Computed values

DFT (PBEsol) run on BaScN₃ (Pm3̄m, No. 221) finished: bulk modulus = 107 GPa
DFT (PBEsol) run on TaWN (P4/nmm, No. 129) finished: enthalpy of formation = -0.85 eV/atom
HSE06 hybrid DFT run on NaPoSeS (P2/c, No. 13), 2 + 2 superlattice (remark: doubtful: it includes the strain energy of another functional's geometry) finished: enthalpy of formation = -0.51 eV/atom
DFT (PBEsol) run on BaGaSnH (P3m1) finished: cell volume per atom = 23.3 Å3/atom
r2SCAN meta-GGA run on Cu3Au-type TiZn₃ finished: cell volume per atom = 14.6 Å3/atom; vs measured: volume = 15.20 Å³/atom (diffraction)
WC run on WMoRuRh (P4mm, No. 99), 1 + 1 superlattice (remark: doubtful: it includes the strain energy of another functional's geometry) finished: enthalpy of formation = -0.07 eV/atom
r2SCAN meta-GGA run on Ir2SnPb (P-6m2) finished: lattice constant a = 4.059 Å, c-axis lattice parameter = 5.690 Å, mass density = 14.53 g/cm^3, average nearest-neighbor distance = 2.728 Å, average distance d_avg from Pb to the 6 nearest atoms = 2.768 Å
BLYP run on Ba₂Sr₂Pt₂AuZn (P3m1, No. 156), 4 + 4 superlattice (remark: doubtful: it includes the strain energy of another functional's geometry) finished: enthalpy of formation = -0.74 eV/atom
HSE06 hybrid DFT run on In₂Ga₂P₂AsSb (P4̄, No. 81), 2 + 2 superlattice finished: enthalpy of formation = -0.33 eV/atom
DFT (PBEsol) run on gadolinium(III) hydride (GdH₃) (P6₃/mmc, No. 194) finished: near-Fermi-level density of states (DOS, window half-width ≈ 0.4 eV) = 0.044 states/eV per atom, degree of spin polarisation around EF = 18.25 %, highest spin moment of any atom = 6.799 μB
WC run on RbO (Cmce, No. 64) finished: cell volume per atom = 21.2 Å3/atom
optB86b-vdW run on Ta8MnFeP2 (P422), 1 + 1 superlattice finished: calculated energy band gap = 0.00 eV